Computed values

SrMg2Bi2 (P-3m1, No. 164), constrained to the CaMg2Bi2 lattice by PBEsol => mean electron mass 0.27 m_e
MgZnSe2 (P-4m2, No. 115) by PBE => lattice constant a 4.141 Å, lattice constant c 5.887 Å, density 4.074 g/cm³, mean distance to the nearest neighbour 2.521 Å, shortest distance from Se to its first shell of neighbours 2.501 Å, longest distance from Se to its first shell of neighbours 2.580 Å
cubic double perovskite BYNO by GW (G0W0 from PBE) => theoretical band gap 4.39 eV; vs lab value: band gap 3.8 eV (powder, diffuse reflectance)
Ba2HfZrO6 (P4/mmm), +3% uniaxial strain along [100] by PBE => energy relative to the unstrained cell 9.271 meV/atom, uniaxial stress, positive in tension 6.733 GPa
Mn2FeNi (P4mm, No. 99), ε_[100] = +1.5%, uniaxial by MEAM (force field) => energy relative to the unstrained cell 1.225 meV/atom, uniaxial stress, positive in tension 2.115 GPa
PbHgS2 (P3m1) by rev-vdW-DF2 => theoretical smallest direct gap 0.807 eV
PbCdTe2 (P3m1, No. 156) by PBEsol (remark: doubtful) => hole mass (harmonic mean over directions) 0.475 m_e
Sn3Sb2Te6 (C2/m), +1.5% biaxial strain in the (010) plane by PBE => theoretical band gap 0.00 eV
Sr2LaNbO6 (P4/mmm) by PBE => density of states within about 0.2 eV of the Fermi level 0.188 states/eV per atom
Fe2Co4AgSi (R-3m, No. 166) by PET-OMat-S (machine-learned potential) => elastic constant C44 75.14 GPa
NiAg (P-6m2, No. 187) by LDA => lowest optical phonon at the zone centre (negative if imaginary) 102.4 cm⁻¹
In5AlAs6 (Cm) by MACE-MPA-0 (machine-learned potential) => energy of formation -0.27 eV/atom
hexagonal yttrium oxide (P-3m1, No. 164), (10-10) biaxial strain, ε = +2% by LDA => volume 13.1 Å³/atom; vs lab value: unstrained Y2O3 (Ia-3): volume 14.87 Å³/atom (diffraction)
Si (silicon) (Ia-3, No. 206) by GFN1-xTB (tight binding) => shear modulus (Hill average) 42.69 GPa, Young's modulus (Hill average) 106.7 GPa, energy relative to the diamond structure 163.9 meV/atom, Poisson's ratio (Hill average) 0.250, Vickers hardness (empirical estimate) 6.447 GPa, longitudinal speed of sound in a polycrystal 7.444 km/s; vs lab value: Si (Fd-3m): shear modulus 66.2 GPa, Poisson's ratio 0.22 (polycrystal, polysilicon), microindentation hardness 1100 kgf/mm² (293 K, as cast), longitudinal speed of sound 8.95 km/s (298 K, isotropic average from elastic moduli); Si (phase not stated): Young's modulus 160 GPa (membrane material)
HgP4 (P4_12_12, No. 92) by PET-OMat-S (machine-learned potential) => lowest optical phonon at the zone centre (negative if imaginary) -42.37 cm⁻¹
TiNi3Si3Ge (Pm, No. 6) by PBE => density 5.838 g/cm³, mean distance to the nearest neighbour 2.376 Å, lattice constant a 5.728 Å, lattice constant b 3.033 Å, lattice constant c 6.240 Å, β of the conventional cell 92.02 °
KLaTi2O6 (Amm2) by MACE-MPA-0 (machine-learned potential) => energy of formation -3.20 eV/atom
alpha-molybdenum disilicide (I4/mmm, No. 139) by r²SCAN => density of states within about 0.2 eV of the Fermi level 0.069 states/eV per atom
TiRuV4W2O20 (Pm, No. 6), ε_[001] = +2.4%, uniaxial by PBE (remark: doubtful: the gap is so narrow that the bands may be crossed or inverted) => theoretical band gap 0.05 eV
ZnP4 (zinc tetraphosphide) (P2_1/c, No. 14) by r²SCAN => mean distance from the Zn site to its 6 nearest neighbours 2.624 Å
In8P7As (Cm), -1% biaxial strain in the (010) plane by PBE => volume 26.5 Å³/atom
Cd3GaC (Pm-3m) by PBE => volume 20.3 Å³/atom
Li3Fe2CoO6 (C2/m, No. 12) by r²SCAN => largest spin moment on one atom 4.100 μB
LaLuAl2O6 (I-42m, No. 121) by SevenNet-0+D3(BJ) (machine-learned potential) => volume 10.3 Å³/atom